crystal, symmetry, system, method, result, measured
WReO₆, "P4/mmm, No. 123", at the lattice parameters of WMoO₆, DFT-PBE, "near-Fermi-level density of states (DOS, window half-width ≈ 0.2 eV) 0.174 states/eV per atom", -
Co₃Mn, "Pm3̄m, No. 221", -, DFT-PBEsol, "near-Fermi-level density of states (DOS, window half-width ≈ 0.2 eV) 1.391 states/eV per atom; average electron speed at the Fermi level 2.737 10⁵ m/s; spin polarization near EF 33.20 %; largest atomic spin magnetic moment 2.165 μB", "Co0.75Mn0.25 (alloy, Fm-3m): ordered moment = 0.6 μB (for Co, average moment)"
LiSi₂, "P3̄m1, No. 164", -, DFT-PBE, "near-Fermi-level density of states (DOS, window half-width ≈ 0.2 eV) 0.393 states/eV per atom; average electron speed at the Fermi level 5.536 10⁵ m/s; orientationally averaged unscreened plasma frequency 4.739 eV; intraband plasma energy for polarisation parallel to the basal plane 4.769 eV; Drude ħω_p (c-axis component) 4.678 eV; direction-averaged ρλ 15.28 10⁻¹⁶ Ω m²", -
CaPtCdSn, "Amm2, No. 38", +1.5% (010) biaxial strain, DFT-PBEsol, "near-Fermi-level density of states (DOS, window half-width ≈ 0.2 eV) 0.365 states/eV per atom; strain energy 3.195 meV/atom; half-trace of the in-plane stress tensor (compression negative) 1.514 GPa", -
NbMoRu₆, "P4/mmm, No. 123", -, PW91, "near-Fermi-level density of states (DOS, window half-width ≈ 0.2 eV) 1.080 states/eV per atom", -
Fe₂PtNi, "Pmmm, No. 47", -, DFT-PBEsol, "near-Fermi-level density of states (DOS, window half-width ≈ 0.2 eV) 0.640 states/eV per atom; average electron speed at the Fermi level 4.047 10⁵ m/s; spin polarization near EF -40.05 %; largest atomic spin magnetic moment 2.670 μB", -
MoMn₆Co, "P6̄m2, No. 187", -, DFT-PBE, "near-Fermi-level density of states (DOS, window half-width ≈ 0.2 eV) 1.338 states/eV per atom", -
AuSn₈Sb, "C222, No. 21", -1.5% (001) biaxial strain, DFT-PBEsol, "near-Fermi-level density of states (DOS, window half-width ≈ 0.2 eV) 0.493 states/eV per atom; strain energy 2.630 meV/atom; half-trace of the in-plane stress tensor (compression negative) -0.970 GPa", -